Computed values

## orthorhombic La₄In₅S₁₃ [Pbam, #55]
HSE06 results
average DOS within approximately ±0.4 eV of the Fermi level: 0.115 states/eV per atom

## rhombohedral Cd₂HfTiO₆ [R3, #146], under uniaxial strain of +1.5% in the [0001] direction
r2SCAN results
average volume per atom: 12.6 Å³/atom

## rhombohedral ZnAlAsSe [R3m, #160]
PET-OMat-S (machine-learned potential) results
arithmetic mean of the Voigt and Reuss shear moduli: 34.32 GPa
E_Hill: 86.48 GPa
elastic tensor component C11: 111.2 GPa
elastic tensor component C12: 37.12 GPa
elastic tensor component C13: 30.21 GPa
elastic tensor component C33: 122.9 GPa

## tetragonal Cs₃TaSe₄ [I4̄2m, #121], pressure: 1.5 GPa
optB86b-vdW results
theoretical direct gap E_g,dir: 2.168 eV

## PdN2F14 [I4/m], +3% biaxial strain in the (001) plane
DD-RSH-CAM results
theoretical band-gap energy: 9.65 eV

## monoclinic NbMoCu₂Al₄ [C2, #5]
r2SCAN+SOC results
average DOS within approximately ±0.4 eV of the Fermi level: 0.575 states/eV per atom
total-energy difference E − E(ordered P4̄m2): -4.341 meV atom⁻¹

## trigonal SrBi₂O₆ [P3̄1m, #162]
HSE06 results
theoretical direct gap E_g,dir: 2.851 eV

## monoclinic Pb₂MgMoO₆ [C2/m, #12]
PET-OMat-S (machine-learned potential) results
B_0: 125 GPa

## Zr2Ta3NbN2 [P4mm]
r2SCAN results
average DOS within approximately ±0.2 eV of the Fermi level: 0.613 states/eV per atom

## WTiSi2 [Pmn21], -1.2% biaxial strain in the (010) plane
r2SCAN results
average volume per atom: 14.3 Å³/atom

## monoclinic PtAuAg₁₀ [Cm, #8]
r2SCAN results
cell parameter a: 5.749 Å
b-axis lattice constant: 9.495 Å
c-axis lattice parameter: 7.663 Å
density: 11.89 g/cc
⟨d_NN⟩: 2.867 Å
conventional unit-cell parameter β: 100.7 deg

## tetragonal YTiPt₆ [P4/mmm, #123]
r2SCAN+SOC results
average volume per atom: 16.1 Å³/atom

## SC16 gallium monoarsenide [Pa3̄, #205]
HISS results
average volume per atom: 20.7 Å³/atom
observed: GaAs (F-43m): volume = 22.59 Å³/atom (diffraction)

## NpBr3 [P63/m]
N12 results
average volume per atom: 29.7 Å³/atom
observed: volume = 29.73 Å³/atom (diffraction)

## rhombohedral NpB₂C [R3̄m, #166]
MVS results
average DOS within approximately ±0.4 eV of the Fermi level: 0.310 states/eV per atom
DOS spin polarization near E_F: 41.60 %
maximum site-projected spin moment: 3.604 μ_B
observed: ordered moment = 1.05 μB (for Np, 4 K, 237Np Mössbauer spectroscopy)

## rhombohedral TiV₂CrC₄ [R3m, #160], biaxially strained by -0.75% in the (0001) plane
vdW-DF2 results
average DOS within approximately ±0.2 eV of the Fermi level: 0.514 states/eV per atom

## pentaerythritol (C₅H₁₂O₄), pressure: 6 GPa
MS-B86bl results
directional harmonic mean hole mass ⟨1/m_h*⟩⁻¹: 2.160 m_0

## tetragonal NaBaOH [P4/nmm, #129]
MACE-MPA-0 (machine-learned potential) results
lowest ω_opt(Γ) (< 0 if imaginary): -48.10 cm-1

## La4As2SSe2 [C2/m], -1% uniaxial strain along [010]
CHGNet 0.3.0 (machine-learned potential) results
average volume per atom: 29.8 Å³/atom

## monoclinic C₄H₁₄F₂CoN₂O₆ [P2₁/c, #14]
PBEsol results
arithmetic mean of the Voigt and Reuss shear moduli: 9.76 GPa
E_Hill: 25.81 GPa
maximum site-projected spin moment: 2.580 μ_B
Poisson's ratio (Voigt–Reuss–Hill average): 0.322
longitudinal acoustic velocity (polycrystalline average): 4.326 km s⁻¹
shear sound speed (polycrystalline): 2.217 km s⁻¹

## tetragonal Co₂Pd₂GeSi [P4mm, #99]
HISS results
magnetic moment: 0.65 μ_B/atom

## trigonal CaMgPd₂Si₂ [P3̄m1, #164], under uniaxial strain of +1% in the [112̄0] direction
PBEsol results
average volume per atom: 17.9 Å³/atom

## tetragonal Fe₄Ir₂GaSn [P4̄m2, #115], constrained to the Fe₄Ir₂GaGe lattice
HSE06 results
magnetic moment: 1.53 μ_B/atom

## NiPdIn2 [Pmmm], Pmmm order
r2SCAN results
cell parameter a: 3.205 Å
b-axis lattice constant: 4.530 Å
c-axis lattice parameter: 13.50 Å
density: 10.04 g/cc
⟨d_NN⟩: 2.715 Å